Calculated properties

r²SCAN run on Cs₂SiF₆ [Fm3̄m] finished: cell volume per atom = 19.4 Å³/atom; vs experimental value: volume 19.52 Å³/atom (diffraction)
PET-OMAD-S (machine-learned potential) run on PdCdF6 [R-3] finished: cell volume per atom = 13.7 Å³/atom; vs experimental value: volume 13.40 Å³/atom (diffraction)